Computed values

When Hf3SSe3Te2 [No. 8] (ε_biax = +1.6% in the (100) plane) is calculated with rev-vdW-DF2, the calculated band gap is 0.0 eV. When TlVN2 [No. 227] is calculated with DFT (r2SCAN) (remark: without LO-TO splitting), the top optical phonon is 1084 cm-1. When lutetium pyrosilicate [No. 12] (sheared by +3.38% between the [001] and [010] axes) is calculated with DFT (PBEsol), the mean electron mass is 0.46 m_e. When Ba3Zn2Pb2Si2 [No. 8] is calculated with DFT (r2SCAN), the density is 6.127 g/cm³, the mean distance to the nearest neighbour is 2.844 Å, the lattice constant a is 12.89 Å, the lattice constant b is 4.553 Å, the lattice constant c is 9.395 Å and the β of the conventional cell is 94.87 °. As measured, KAuSe2 (P4/mbm) has a = 7.699, c = 3.665 Å (diffraction). We ran DFT (r2SCAN) on KAuSe2 [P4/mbm] and found that its lattice constant a is 7.773 Å, its lattice constant c is 3.696 Å, its density is 5.859 g/cm³ and its mean distance to the nearest neighbour is 2.740 Å. When CoAuInSb [P-1] is calculated with DFT (r2SCAN), the calculated band gap is 0.0 eV. When W4Mo3 [No. 166] (ε_biax = -2.4% in the (0001) plane) is calculated with DFT (r2SCAN), the volume is 15 Å³/atom. Experimentally, HgSe (F-43m) has a volume of 27.98 Å³/atom (diffraction). We ran PET-OMat-S (machine-learned potential) on zinc-blende mercury selenide and found that its volume is 31 Å³/atom. When C5H4N2O3Te2 [P-1] is calculated with r2SCAN0, the calculated smallest direct gap is 3.757 eV. When Mg2Sc2Au [No. 139] is calculated with DFT (r2SCAN), the elastic constant C33 is 81.44 GPa, the elastic constant C44 is 52.90 GPa, the Poisson's ratio (Hill average) is 0.255, the longitudinal speed of sound in a polycrystal is 4.615 km/s, the transverse speed of sound in a polycrystal is 2.646 km/s and the elastic Debye temperature is 313.7 K. We ran hybrid DFT (HSE06) on Ta2VFe3 [No. 166] (spin-parallel state) and found that its net moment is 1.1 μB/atom. When LaMg5 [No. 216] is calculated with hybrid DFT (HSE06), the lowest optical phonon at the zone centre (negative if imaginary) is 119.1 cm⁻¹. We ran PET-OMat-S (machine-learned potential) on UCuP2 [No. 139] and found that its volume is 16 Å³/atom. When Li3CdSc8Ni4 [No. 139] is calculated with DFT (PBEsol), the density of states within about 0.4 eV of the Fermi level is 0.853 states/eV per atom. When Hf4ZrTi3O4 [No. 8] (ε_biax = +0.8% in the (010) plane) is calculated with DFT (r2SCAN), the volume is 14 Å³/atom. When NiIn2O4 [No. 227] (NM calculation) is calculated with DFT (PBEsol), the density of states within about 0.4 eV of the Fermi level is 0.992 states/eV per atom and the energy relative to the ferromagnetic start is 580.7 meV per Ni atom. When HgPbMg2Te4 [C2/m] is calculated with DFT (PBEsol), the volume is 28 Å³/atom. When Ba2PbS3 [No. 164] is calculated with PBEsol+D3(BJ), the mean electron mass is 0.35 m_e. We ran DFT (r2SCAN) on CoNi5Si3 [No. 38] and found that its density is 7.585 g/cm³, its mean distance to the nearest neighbour is 2.320 Å, its lattice constant a is 2.685 Å, its lattice constant b is 11.10 Å, its lattice constant c is 6.414 Å and its mean distance from the Co site to its 4 nearest neighbours is 2.269 Å. We ran optB88-vdW on Pt5CdSi [No. 123] and found that its elastic constant C33 is 246.9 GPa, its elastic constant C44 is 50.43 GPa, its Poisson's ratio (Hill average) is 0.373, its longitudinal speed of sound in a polycrystal is 4.004 km/s, its transverse speed of sound in a polycrystal is 1.801 km/s and its elastic Debye temperature is 238.0 K. When LaNd2SnO [No. 123] (ε_biax = -2% in the (001) plane) is calculated with PET-OMat-S (machine-learned potential), the energy relative to the unstrained cell is 8.922 meV/atom and the mean in-plane stress, positive in tension is -3.083 GPa. When Mo2VReTe8 [No. 44] is calculated with evGW@r2SCAN, the calculated band gap is 0.9 eV. We ran DFT (r2SCAN) on Zr2Ir3CuSi4 [P-4m2] (+3% biaxial strain in the (001) plane, other dimensions held) and found that its mean distance to the nearest neighbour is 2.521 Å, its shortest distance from Si to its first shell of neighbours is 2.354 Å and its longest distance from Si to its first shell of neighbours is 2.442 Å. We ran DFT (r2SCAN) on AlB4N5 [No. 82] (uniaxial strain ε = -1.5% along [001]) and found that its volume is 7 Å³/atom.